First-principles data

rutile GeO2 (space group P42/mnm)
functional: PBEsol+U
volume per atom: 9.4 A^3/atom
observed: volume = 9.21 Å³/atom (diffraction)

ScAu4Al (space group F-43m, cubic)
functional: SevenNet-0 (machine-learned potential)
formation energy from the elements: -0.29 eV atom⁻¹

Cs3CuF6 (space group P-1, triclinic), P = 2 GPa
functional: r2SCAN
total magnetic moment per atom: 0.20 Bohr magnetons per atom

Cs2HfSe3 (space group Cmcm, orthorhombic)
functional: PBEsol
remark: doubtful
hole effective mass (harmonic mean over directions): 0.428 mₑ